First-principles data

1. tantalum titanium nitride (Ta3Ti2N5) (P-6m2, #187): OFR2 magnetization M 0.17 μB/atom
2. hafnium thorium fluoride (HfThF8) (I-4m2, #119): PET-MAD-S 1.6 (machine-learned potential) ΔEf -4.22 eV/atom
3. ordered CsMgP0.5As0.5 (P4mm, #99): PBEsol (remark: without LO-TO splitting) top zone-centre optical mode 308 1/cm
4. intermetallic Hf3Pb (Cmcm, #63): r²SCAN density of states within about 0.2 eV of the Fermi energy 0.737 states/eV per atom
5. intermetallic AgCuAl6 (Fm-3m, #225): HSE06 softest optical mode frequency at q = 0 (negative if unstable) 58.86 1/cm
6. Sc4AsSe3 (Cmmm, #65), (001) biaxial strain, ε = +3%: PET-OMat-S (machine-learned potential) softest optical mode frequency at q = 0 (negative if unstable) 67.50 1/cm
7. ordered Sn0.5Ge0.5 (P-3m1, #164): optB88-vdW (remark: without LO-TO splitting) top zone-centre optical mode 213 1/cm
8. WSTe (R3m), +1% biaxial strain in the (0001) plane: SevenNet-0+D3(BJ) (machine-learned potential) E(ε) − E(0) 1.919 meV/atom, mean biaxial stress (tension positive) 1.489 GPa
9. fcc ruthenium metal: r²SCAN polycrystalline longitudinal sound velocity 6.921 km/s, aggregate shear-wave velocity VS 3.955 km/s, Debye temperature ΘD from the average sound velocity 548.1 K [measured: Ru (P63/mmc): transverse speed of sound 3.93 km/s (single crystal, 295 K), Debye temperature 600 K (0 K); Ru (hcp, P63/mmc): longitudinal speed of sound 6530 m/s, or 6.53 km/s (293 K)]
10. Mg2ZnTe3 (P-3m1): SCAN+rVV10 theoretical Eg 0.00 eV
11. intermetallic MgPtCuPb (F-43m, #216): PET-OMAD-S (machine-learned potential) second-order elastic constant C11 85.69 GPa, second-order elastic constant C12 96.06 GPa, second-order elastic constant C44 26.10 GPa
12. Ga2AlP2As (Cm), -0.8% uniaxial strain along [100]: PBEsol cell volume per atom 20.9 Å^3/atom
13. anatase titania (I41/amd, #141): PBEsol (remark: without LO-TO splitting) top zone-centre optical mode 622 1/cm [measured: highest zone-centre phonon 639 cm⁻¹ (anatase, powder, Raman)]
14. KLiZnTe2 (I-4m2): LDA cell volume per atom 26.1 Å^3/atom
15. InSCl (P3m1, #156): HSE06+D3 density 3.520 g/cm^3, average nearest-neighbor distance 2.376 Å, lattice constant a 3.936 Å, lattice parameter c 6.409 Å, ⟨d⟩ from the In site to its 4 NNs 2.452 Å
16. hexagonal lanthanum(III) oxide, under uniaxial strain of -0.75% in the [1-100] direction: HSE06 cell volume per atom 16.3 Å^3/atom [measured: unstrained La2O3 (Ia-3): volume 18.62 Å³/atom (diffraction)]